| Compound | Symmetry | Case | Functional | Remark | Result | measured |
|---|---|---|---|---|---|---|
| CsScCl4 | #137 | (001)-plane biaxial strain: +2%, cell clamped out of plane | GGA-PBE | - | calculated minimum vertical band gap 4.643 eV | - |
| Y2GaIn2As | #38 | at 1.5 gigapascals | GGA-PBE | - | DOS within ~0.2 eV of EF 0.353 states/eV per atom | - |
| cubic CaZrO3 | - | at 3 gigapascals | GGA-PBEsol | doubtful | hole effective mass mh* harmonically averaged over directions 1.247 m₀ | - |
| PtNiSi2 | #26 | - | GGA-PBEsol | - | average volume per atom 13.3 Å^3/atom | - |
| Cd5S4Te | #160 | - | GGA-PBEsol | - | average volume per atom 26.6 Å^3/atom | - |
| CrP | P63/mmc | - | GGA-PBEsol | - | DOS within ~0.2 eV of EF 0.601 states/eV per atom; mean Fermi velocity ⟨vF⟩ 3.571 10⁵ m/s | - |
| InGaSSe | #187 | - | HSE06@PBE | - | calculated electronic band gap 1.34 eV | - |
| LaTiY2O6 | #156 | - | SevenNet-l3i5 (machine-learned potential) | - | elastic tensor component C11 125.2 GPa; elastic tensor component C12 215.9 GPa; elastic tensor component C13 108.6 GPa; elastic tensor component C33 149.8 GPa; elastic tensor component C44 63.09 GPa | - |
| Ti2ZrMoC4 | C2/m | -0.5% biaxial strain in the (001) plane | r²SCAN | - | lattice parameter a 10.32 angstrom; b-axis length 3.120 angstrom; c lattice constant 5.447 angstrom; ρ 6.365 g/cm^3; mean nearest-neighbour distance 2.175 angstrom; shortest bond length from Ti to its first coordination sphere 2.148 angstrom | - |
| TiSnTaSe6 | - | isolated sheet | r²SCAN | - | mean nearest-neighbour distance 2.552 angstrom; out-of-plane distance between the outermost atoms 3.032 angstrom; lattice parameter a 6.493 angstrom; average distance from the Se site to its 3 nearest neighbors 2.648 angstrom | - |
| AgBiS2 | #38 | - | PET-OMat-S (machine-learned potential) | - | average volume per atom 23.5 Å^3/atom | AgBiS2 (P-3m1): volume = 22.79 Å³/atom (diffraction) |
| PbSnCSe | #160 | at 2 gigapascals | r²SCAN | - | lattice parameter a 3.823 angstrom; c lattice constant 24.71 angstrom; ρ 6.642 g/cm^3; mean nearest-neighbour distance 2.292 angstrom; d_avg (Sn site to first-shell neighbours) 2.042 angstrom | - |
| Ga3AlAs4 | #156 | - | GGA-PBEsol | - | calculated minimum vertical band gap 0.586 eV | Ga0.75Al0.25As (alloy, F-43m): band gap = 1.81 eV (film, 300 K, direct, reflectivity) |
| Ta2NbSbO10 | #25 | - | GGA-PBEsol | - | lowest q = 0 optical phonon frequency ν_opt (minus sign if imaginary) 33.72 cm-1 | - |
| Sr2HfTiO6 | #83 | - | SevenNet-0 (machine-learned potential) | - | lowest q = 0 optical phonon frequency ν_opt (minus sign if imaginary) -249.2 cm-1 | - |
| YBCO (YBa2Cu3O7) | - | - | r²SCAN | - | lattice parameter a 3.813 angstrom; b-axis length 3.882 angstrom; c lattice constant 11.62 angstrom; ρ 6.429 g/cm^3; mean nearest-neighbour distance 2.078 angstrom; shortest bond length from Y to its first coordination sphere 2.380 angstrom | a = 3.819, b = 3.883, c = 11.669 Å (295 K, on the paper's own axes), density = 6.38 g/cm³ (theoretical (fully dense) density) |